hexagonal tungsten disulphide (WS2) (space group P63/mmc); SevenNet-l3i5+D3(BJ) (machine-learned potential); volume: 17.5 Å³/atom [measured: volume 17.68 Å³/atom (diffraction)]